NbIrSi₂ (space group No. 11) (under 6 GPa pressure) was studied in PET-OMAD-S (machine-learned potential), where its volume equals 14 Å³/atom. W₂Mo₂GeSi₇ (space group No. 99) (+2.4% biaxial strain parallel to (001)) was studied in PET-OMat-S (machine-learned potential), where its volume equals 14 Å³/atom. Within PET-OMAD-S+D3(BJ) (machine-learned potential), As₂Te₂ClI (space group No. 156) is found to have a volume of 27 Å³/atom. Within DFT (r2SCAN), HfZrMo₂N₄ (space group No. 25) (-2% biaxial strain parallel to (001)) is found to have a volume of 11 Å³/atom. PbCaSn2O6 (space group P4/mmm) was studied in SevenNet-0 (machine-learned potential), where its volume equals 14 Å³/atom. MoNbN₂ (space group No. 156) (under 10 GPa pressure) was studied in PET-OMat-S (machine-learned potential), where its volume equals 12 Å³/atom. Within PBE+D4, CdO (cadmium(II) oxide) (space group No. 136) is found to have a volume of 17 Å³/atom. Measurements on CdO (Fm-3m) find a volume of 12.94 Å³/atom (diffraction). Within DFT (r2SCAN), MoIr (space group No. 221) is found to have a volume of 15 Å³/atom. Experiment gives MoIr (Pmma) a volume of 14.64 Å³/atom (diffraction). Within DFT-PBEsol, GaP (gallium(III) phosphide) (space group No. 166) (under 8 GPa pressure) is found to have a volume of 19 Å³/atom. As measured, GaP (F-43m) at ambient pressure has a volume of 20.24 Å³/atom (diffraction). KLaTi2O6 (space group I-42m) was studied in DFT (r2SCAN), where its volume equals 12 Å³/atom. Within PET-OMAD-S (machine-learned potential), Li₄NiPdAs₄ (space group No. 12) (+0.5% biaxial strain parallel to (001)) is found to have a volume of 17 Å³/atom. rock salt strontium sulphide (space group No. 225) was studied in DFT-PBEsol, where its volume equals 27 Å³/atom. In the lab, SrS (Fm-3m) shows a volume of 27.14 Å³/atom (diffraction). Ga₄Al₄N₇P (space group No. 8) (-2.4% biaxial strain parallel to (010)) was studied in MACE-MPA-0+D3(BJ) (machine-learned potential), where its volume equals 12 Å³/atom. 3C-carborundum (space group No. 216) (uniaxial strain ε = +3.6% along [110]) was studied in Tersoff (force field), where its volume equals 10 Å³/atom. Experiment gives unstrained SiC (F-43m) a volume of 10.35 Å³/atom (diffraction). MgCdGa2Al2O8 (space group Imm2) (-2% uniaxial strain along [100]) was studied in DFT (r2SCAN), where its volume equals 10 Å³/atom. InScN₂ (space group No. 160) was studied in PET-MAD-S 1.6+D3(BJ) (machine-learned potential), where its volume equals 15 Å³/atom. Within DFT-PBEsol, cubic zinc(II) sulfide is found to have a volume of 19 Å³/atom. As measured, it has a volume of 19.09 Å³/atom (diffraction). Within PET-OMat-S (machine-learned potential), Hf₂V (space group No. 164) (under 1 GPa pressure) is found to have a volume of 20 Å³/atom. K₃PCl₆ (space group No. 225) was studied in DFT (r2SCAN), where its volume equals 30 Å³/atom. Within DFT-PBEsol, AuNi2 (space group I4/mmm) (spins alternating (110) planes) is found to have a volume of 13 Å³/atom. Within DFT-PBE, Li₆Fe₂Zn₅ (space group No. 217) is found to have a volume of 15 Å³/atom. Within r2SCAN+D3(BJ), α-trimagnesium diantimonide is found to have a volume of 26 Å³/atom. Experiment gives it a volume of 26.18 Å³/atom (diffraction). KNbSe₂ (space group No. 194) was studied in DFT-PBE, where its volume equals 23 Å³/atom. In experiments on KNbSe2 (P63/mmc), the volume is 22.34 Å³/atom (diffraction). SnSi₃ (space group No. 156) (uniaxial strain ε = +3.6% along [1-100]) was studied in PET-MAD-S 1.6 (machine-learned potential), where its volume equals 24 Å³/atom.